Simulation summary

Compound, Space group, Theory, V/N [Å³/atom], experimental value
CaMnF4, P4/mmm, r2SCAN+U, 12.5, -
hexagonal Al2Fe7Si4, P6/mmm, DFT-r2SCAN, 12.4, -
hexagonal delafossite CuO2Y, -, DFT-r2SCAN, 15.3, -
SiO2, Ia-3d, DFT-r2SCAN, 17.2, SiO2 (P3221): volume = 12.54 Å³/atom (diffraction)
Hg2OsO6, P42/mnm, DFT-r2SCAN, 13.5, -
Ru2Rh2Al3Sn2, I4/mmm, DFT-r2SCAN, 15.7, -
Hf2ZrN4, Cmcm, DFT-r2SCAN, 12.0, -
tetragonal KMgNaSe4Sn, P422, r2SCAN+rVV10, 25.9, -
orthorhombic Ni5O8V2, Immm, r2SCAN+U, 9.7, -
trigonal Cs2S9Sc6, P-31m, DFT-r2SCAN, 24.1, -
tetragonal Al2Ir2PtSbTa3, I-4m2, r2SCANh, 18.6, -
rhombohedral C19Sc12V8, R-3m, DFT (LDA), 10.8, -
Mg3ZnO3(OH)F, P-3m1, HSE06+D3, 9.3, -
rhombohedral GaGeIrPtTa2, R3m, DFT-r2SCAN, 18.0, -
rhombohedral B2CTa2, R-3m, DFT-r2SCAN, 9.9, -
trigonal S5TeW3, P321, r2SCAN+rVV10, 19.7, -
K2Mo6N9, P-62m, DFT-r2SCAN, 12.1, -
tetragonal AuCaCoPt4Sn, P4/mmm, DFT-r2SCAN, 16.6, -
monoclinic AgBiMnO6Te, P2_1, DFT-HSE06, 12.8, -
Bi3GeVMoO12, Fdd2, DFT-r2SCAN, 14.9, -
rhombohedral B2CrGaO6, R-3, DFT-r2SCAN, 8.6, -
orthorhombic Be4HgTe5, C222, r2SCAN+rVV10, 24.6, -
monoclinic BrCl3GeMgSeZn, Pm, DFT-r2SCAN, 27.1, -
trigonal Al6O24Pb2Si6Sn, P-3, DFT-r2SCAN, 13.8, -